Calculated properties

1. CaMgZn2O2S2 (P3m1, no. 156), superlattice with 2/2 periodicity: DFT-r2SCAN volume 16.1 Å³ per atom
2. LaAlY2Ag4 (P4/mmm, no. 123), superlattice with 1/1 periodicity: DFT-PBEsol volume 21.7 Å³ per atom
3. TaMoC2 (P-6m2, no. 187), superlattice with 3/3 periodicity: DFT-PBEsol volume 10.7 Å³ per atom
4. CsKTlGaPb2 (Pmm2, no. 25), superlattice with 1/1 periodicity: DFT-r2SCAN volume 37.8 Å³ per atom
5. Eu2Li2Te2HF (P-4m2, no. 115), superlattice with 1/1 periodicity: DFT-PBEsol volume 20.1 Å³ per atom
6. Ti4Mn3Rh (P4/mmm, no. 123): DFT-r2SCAN volume 13.4 Å³ per atom
7. ordered RhAl0.5In0.5 (Fm-3m, no. 225), superlattice with 1/1 periodicity: DFT-r2SCAN volume 15.0 Å³ per atom
8. Sc4AuCuAgCd (R-3m, no. 166), superlattice with 2/2 periodicity: HSE12s volume 20.0 Å³ per atom
9. CuAgSc2S4 (P2221), 2 + 2 superlattice: MACE-MPA-0 (machine-learned potential) volume 23.0 Å³ per atom
10. LaScAl2O6 (P4/mmm, no. 123), superlattice with 2/2 periodicity: DFT (LDA) volume 9.8 Å³ per atom
11. ScNbCN (P-6m2, no. 187), superlattice with 2/2 periodicity: PET-OMat-S (machine-learned potential) volume 11.5 Å³ per atom
12. Y2H2ClI3 (P3m1, no. 156): MACE-MPA-0+D3(BJ) (machine-learned potential) volume 24.2 Å³ per atom
13. BaCaSeTe (P21/m, no. 11): PET-OMAD-S (machine-learned potential) volume 33.0 Å³ per atom
14. cubic CaSiO3 perovskite (Pm-3m, no. 221): DFT-r2SCAN volume 9.1 Å³ per atom; vs experiment: CaSiO3 (P-1): volume 13.36 Å³/atom (diffraction)
15. NaCuBrI (P3m1, no. 156): DFT-HSE06 volume 31.9 Å³ per atom
16. ZrSnO4 (Cmmm, no. 65), superlattice with 1/1 periodicity: rigid-ion Morse (force field) volume 12.4 Å³ per atom